Calculated properties

Task: estimate the r²SCAN result for Al1 B1 in C2, monoclinic.
Answer: density 2.85 g/cm³, energy above competing phases 32 meV/atom, cohesive energy 4.91 eV/atom and states at Fermi level 0.19 per eV per atom

Task: estimate the r²SCAN result for Fe8 Si1 in R-3, rhombohedral.
Answer: bulk modulus 174 GPa

Q: What does r²SCAN+U+rVV10 give for Co1 O7 Ta2 in P21/m, monoclinic?
A: The largest atomic moment is 0.98 μB, the magnetisation is 0.00 T and the lead of parallel spins over the best other order is -25 meV per magnetic atom.

Q: What does r²SCAN give for Al1 Cu6 Mn4 Ni5 in P4/mmm, tetragonal?
A: The largest atomic moment is 3.68 μB, the magnetisation is 0.00 T, the size of the spin polarisation at Fermi level is 0.00 % and the lead of parallel spins over the best other order is -13.4 meV per magnetic atom.

Q: What does r²SCAN+U give for CuAl2O4 in I-4?
A: The formation energy is -2.49 eV per atom.
Experiment gives CuAl2O4 (Fd-3m) a formation enthalpy of -1824 kJ/mol, or -2.701 eV/atom (powder, DSC of the reaction with CO).

Task: estimate the r²SCAN result for Au1 Ga3 O6 in P21/m, monoclinic.
Answer: formation energy -1.56 eV per atom

Task: estimate the HSE06 result for Cr1 Cu1 Se4 Sn1 in Imma, orthorhombic.
Answer: calculated least direct gap 0.55 eV and calculated band gap with spin-orbit coupling 0.50 eV
In experiments on Cr1 Cu1 Se4 Sn1 (cubic, Fd-3m), the band gap is 0.5 eV.

Task: estimate the r²SCAN+rVV10 result for ScIrSbTe5 in C2/m.
Answer: volume 28.2 Å³ per atom

Task: estimate the LDA result for Cu3 Ni3 Pd1 Pt1 in P4mm, tetragonal.
Answer: formation energy -0.04 eV per atom

Task: estimate the r²SCAN result for Na1 O6 Re1 Si1 in P2/c, monoclinic.
Answer: density 4.54 g/cm³ and cohesive energy 5.66 eV/atom

Task: estimate the r²SCAN+DMFT at 600 K with a fixed double counting, paramagnetic result for B1 Mo3 in Cmcm, orthorhombic.
Answer: paramagnet's gap by DMFT 0.0 eV, mass enhancement by DMFT 1.10, electronic heat capacity coefficient γ by DMFT, per formula unit 6.5 mJ/(mol K²), largest instantaneous local moment along one axis by DMFT 1.74 μB and paramagnet's largest lasting local moment along one axis by DMFT 0.04 μB

Task: estimate the r²SCAN result for Ba2 Nb2 O5 in P4/nmm, tetragonal.
Answer: magnetic moment 0.00 μB per atom

Task: estimate the r²SCAN+U result for orthorhombic perovskite CaCrO3.
Answer: bulk modulus 195 GPa
When it is measured, the bulk modulus is 189 GPa (perovskite, 298 K, high-pressure x-ray diffraction).

Q: What does r²SCAN give for Ge1 Mn3 Ta2 in P63/mmc, hexagonal?
A: The density is 11.90 g/cm³, the energy above competing phases is -11 meV/atom, the cohesive energy is 5.14 eV/atom and the states at Fermi level is 0.75 per eV per atom.

Task: estimate the r²SCAN result for Cu1 Mo1 N4 Zr2 in P21/m, monoclinic.
Answer: formation energy -1.09 eV per atom

Q: What does r²SCAN+rVV10 give for Lu2MnO3(CN2) in P-6m2?
A: The density is 7.01 g/cm³, the energy above competing phases is 100 meV/atom and the cohesive energy is 6.52 eV/atom.